Cd4S2SeTe (R3m) / PBEsol / volume 28 A^3/atom
BiGaSe2Te (R3m) / PBEsol+D3(BJ) / volume 25 A^3/atom
InBAl2As4 (Pm) / SevenNet-0 (machine-learned potential) / volume 22 A^3/atom
Ba2SrCaTi4O12 (I4/mmm), -2% biaxial strain in the (110) plane / r²SCAN+rVV10 / volume 12 A^3/atom
HfZr2NbO8 (Pmm2), -1.5% uniaxial strain along [100] / PBEsol / volume 11 A^3/atom
HfZrTi2O8 (C222), +2% biaxial strain in the (100) plane / CHGNet 0.3.0 (machine-learned potential) / volume 13 A^3/atom
zirconium monotelluride (Fm-3m) / PBEsol / volume 24 A^3/atom [measured: ZrTe (P-6m2): volume = 23.68 Å³/atom (diffraction)]
Hf2V3N5 (R-3m), +0.8% biaxial strain in the (0001) plane / SevenNet-l3i5 (machine-learned potential) / volume 10 A^3/atom
NiCu2 (Fm-3m) / RPBE / volume 14 A^3/atom
NiAs-type titanium monotelluride (P6_3/mmc) / SevenNet-0 (machine-learned potential) / volume 22 A^3/atom [measured: volume = 20.34 Å³/atom (diffraction)]
Mg2ZnO3 (Pmmm) / PBEsol / volume 9 A^3/atom
La2V3Ge4Si (Ibam) / PBE / volume 19 A^3/atom
CrMn4GeC (Cmc2_1) / PBE / volume 11 A^3/atom
calcium titanate (Amm2) / PET-OMAD-S (machine-learned potential) / volume 12 A^3/atom [measured: CaTiO3 (Pnma): volume = 11.17 Å³/atom (298 K, diffraction)]
mercurous bromide (I4/mmm) / PBEsol+D3(BJ) (remark: doubtful: it relaxed to a cell whose proportions differ from the given one's by over 8%) / volume 25 A^3/atom [measured: volume = 30.00 Å³/atom (diffraction)]
PtAu (Pm-3m) / EAM (force field) / volume 16 A^3/atom
In2Ga3AlN6 (Cm), +2.4% biaxial strain in the (100) plane / GFN1-xTB (tight binding) / volume 14 A^3/atom
LaIr3 (R-3m) / PET-OMat-S (machine-learned potential) / volume 19 A^3/atom
Rb5AgTe3 (P-62m), at 2 GPa / PBEsol / volume 40 A^3/atom
InAlAsSb (Pmm2) / MACE-MPA-0 (machine-learned potential) / volume 29 A^3/atom
Sc4AlN5 (I4/mmm), at 10 GPa / PBE / volume 10 A^3/atom
WMo2S6 (Cm), +1.5% biaxial strain in the (001) plane / PBE+D3(BJ) / volume 18 A^3/atom
GaCu2 (I4/mmm) / r2SCAN / volume 13 A^3/atom
PtNiGeSi (Pmn2_1), +1.2% biaxial strain in the (001) plane / PET-OMat-S (machine-learned potential) / volume 15 A^3/atom